DFT results

Formula; Symmetry; experimental value; Functional; Remark; ΔEf [eV/atom]
Mg3Hf2TiIr3Ga3; Imm2; -; rev-vdW-DF2; doubtful: it includes the strain energy of another functional's geometry; -0.5
GaInNAs; Pmn2_1; -; rev-vdW-DF2; -; -0.2
In3GaB2As6; P3m1; -; AM05; doubtful: it includes the strain energy of another functional's geometry; 0.1
Ni3AuIn8; Pm-3m; -; OFR2; -; -0.2
OsPdP; F-43m; -; r2SCAN-L; -; -0.2
La6ZnGaIn4; I4/mmm; -; r2SCAN+D3(BJ)+SOC; -; -0.6
BaCd2AuZn; I4mm; -; vdW-DF-cx; doubtful: it includes the strain energy of another functional's geometry; -0.4
NiCuIn4; P4/mmm; -; rev-vdW-DF2; doubtful: it includes the strain energy of another functional's geometry; -0.1
CaCu4As2; R-3m; -; optB88-vdW; doubtful: it includes the strain energy of another functional's geometry; -0.4
TlGa3O4Cl4; Fmm2; -; HSE06+D3(BJ); -; -1.4
CuSn; P2_1/m; -; r2SCAN+rVV10; -; 0.1
FeCo2Ga; Fm-3m; formation enthalpy -103.2 kJ/mol (powder, 298 K, high-temperature direct synthesis calorimetry); DFT (r2SCAN); -; -0.3
In5N2PAs2; Cm; -; DFT (PBEsol); -; 0.0
Cs4AgAuPAs; Cm; -; MS1; -; -0.4
CoNiAg4; P4/mmm; -; MACE-MPA-0 (machine-learned potential); -; 0.3
Ir2Si3; P6_3/mmc; -; r2SCAN+rVV10; -; -0.6